First-principles data

rhombohedral Ca2HgO3 (No. 166) / LDA / cell volume per atom 15.2 A^3/atom
trigonal V2Os (No. 164) / PET-OMat-S (machine-learned potential) / wavenumber of the lowest-lying optical phonon at the Brillouin zone centre (negative if imaginary) 157.0 cm⁻¹
tetragonal HfNi2Si2 (No. 139) / HSE06 / cell volume per atom 13.4 A^3/atom
rock salt MgSe, -2.25% [111] uniaxial strain, lateral dimensions fixed / LDA / strain energy E_s 4.485 meV atom⁻¹ / uniaxial normal stress (compression negative) -3.045 GPa
4H-Ag, (0001) plane strained biaxially by +2% / PBEsol / cell volume per atom 17.1 A^3/atom; vs lab value: unstrained Ag (P63/mmc): volume = 18.04 Å³/atom (diffraction)
trigonal ScIn2N3 (No. 156) / WC / effective mass of electrons 0.12 mₑ
orthorhombic Sc4As3S (No. 65), (001) plane strained biaxially by -2% / HSE06 / theoretical band-gap energy 0.00 eV
Pb5SnTe6 (C2/m), +1.5% biaxial strain in the (100) plane / HSE06 / cell parameter a 7.860 Å / b-axis length 13.97 Å / lattice parameter c 8.071 Å / density 7.657 g/cm^3 / nearest-neighbor distance averaged over all atoms 3.237 Å / shortest Te–X distance (X in the first shell) 3.217 Å
trigonal TeAsCl (No. 156) / GLLB-SC / theoretical band-gap energy 1.97 eV
rhombohedral CdZn4S2Te3 (No. 160), (10-10) plane strained biaxially by -1.6% / Stillinger-Weber (force field) / strain energy E_s 5.399 meV atom⁻¹ / direction-averaged in-plane stress σ_ip (positive for tension) -2.143 GPa
Pb2Cd2S3Te (Cm), -0.8% uniaxial strain along [010] / LDA (remark: doubtful: it relaxed to a cell whose proportions differ from the given one's by over 8%) / strain energy E_s 0.343 meV atom⁻¹ / uniaxial normal stress (compression negative) -0.565 GPa
tetragonal RbKO (No. 131) / rSCAN / theoretical band-gap energy 1.73 eV